Calculated properties

Task: estimate the r²SCAN result for ZrPt5 in Cmmm.
Answer: computed band gap 0.0 eV

Q: What does HSE give for CsHoS2 in #194 (remark: 4f levels left out)?
A: The computed band gap is 3.1 eV.

Q: What does HSE give for ullmannite (NiSbS)?
A: The computed band gap is 0.0 eV.
When it is measured, the band gap is 0 eV (metallic, no gap).

Q: What does r2SCAN+rVV10 give for SrHfCl6 in #148?
A: The computed band gap is 4.5 eV.

Task: estimate the HSE result for BaSnS2 in #26.
Answer: computed band gap 1.2 eV
In the lab, BaSnS2 (monoclinic, P21/c) shows a band gap of 2.4 eV.

Q: What does HSE give for RbCrOsO6 in #149?
A: The computed band gap is 1.2 eV.

Q: What does r²SCAN give for RhPu2N2 in #139?
A: The computed band gap is 0.0 eV.

Q: What does r²SCAN give for Mn3Pt4Cu in #47?
A: The computed band gap is 0.0 eV.

Task: estimate the HSE result for BaC2O4 in #2.
Answer: computed band gap 4.9 eV

Q: What does HSE give for Li7O2Cl3 in #139?
A: The computed band gap is 6.6 eV.

Task: estimate the r²SCAN result for WMnRuGa in #216.
Answer: computed band gap 0.0 eV

Task: estimate the HSE result for LiBe2AlSe4 in #121.
Answer: computed band gap 3.6 eV

Task: estimate the HSE result for CaV(PO4)2 in #12.
Answer: computed band gap 3.1 eV

Task: estimate the HSE result for BaCr10O15 in #64.
Answer: computed band gap 0.9 eV

Q: What does HSE give for CoMn5O12 in C2/m?
A: The computed band gap is 2.7 eV.

Task: estimate the r²SCAN result for V2MoCr in #166.
Answer: computed band gap 0.0 eV